First-principles data

According to PET-MAD-S 1.6 (machine-learned potential), wurtzite SiGe (space group P63mc) has a V/N of 21.4 Å³ per atom.

At the DFT-PBE level, KAlF4 (space group I-4m2) shows a V/N of 16.8 Å³ per atom. In experiments on KAlF4 (P4/mbm), the volume is 13.06 Å³/atom (diffraction).